Compound	System	Theory	Remark	Result	measured
SSeSn	sheet, ε$_{biax}$ = +2% in plane	HSE06@PBE	doubtful	VBM depth below vacuum 7.01 eV	-
face-centered cubic Li	+3% isotropic strain within the (111) plane	PET-MAD-S 1.6 (machine-learned potential)	-	cell volume per atom 22.0 Å^3/atom	unstrained Li (Fm-3m): volume 21.35 Å³/atom (diffraction)